When ordered CdS0.8Se0.2 (R3m, No. 160) (under an applied pressure of 6 GPa) is calculated with LDA, the cell volume per atom is 23 Å³/atom.
We ran r²SCAN-L on VGaCo2 (P4/mmm, No. 123) and found that its cell volume per atom is 12 Å³/atom. In the lab, VGaCo2 (Fm-3m) shows a volume of 12.08 Å³/atom (diffraction).
We ran PET-OMat-S (machine-learned potential) on ordered Sn0.25Si0.25Ge0.5 (P3m1, No. 156) (under an applied pressure of 3 GPa) and found that its cell volume per atom is 25 Å³/atom.
We ran LDA on gallium sesquitelluride (Ga2Te3) (Cc, No. 9) and found that its cell volume per atom is 29 Å³/atom.
When copper (Cu) is calculated with MS-PBEl, the cell volume per atom is 11 Å³/atom. Experiment gives it a volume of 11.60 Å³/atom (diffraction).
We ran PBEsol on CoAlGe (P4/nmm, No. 129) (+1% (110) biaxial strain) and found that its cell volume per atom is 14 Å³/atom.
When TiRh7 (Fm-3m, No. 225) (+2% (001) biaxial strain) is calculated with r2SCAN, the cell volume per atom is 14 Å³/atom.
We ran sX-LDA on Sn2TiS3Se3 (P3m1, No. 156) (under an applied pressure of 2 GPa) and found that its cell volume per atom is 21 Å³/atom.
When AgTlInAlF6 (F-43m) is calculated with LDA, the cell volume per atom is 14 Å³/atom.
We ran HSE06 on MnCr2SnO6 (R3, No. 146) and found that its cell volume per atom is 11 Å³/atom.
When LiAgGa2S4 (I-4, No. 82) is calculated with PBEsol, the cell volume per atom is 20 Å³/atom.
We ran HSE06 on magnesium selenide (MgSe) (P4_2/mnm, No. 136) (under an applied pressure of 1.5 GPa) and found that its cell volume per atom is 27 Å³/atom.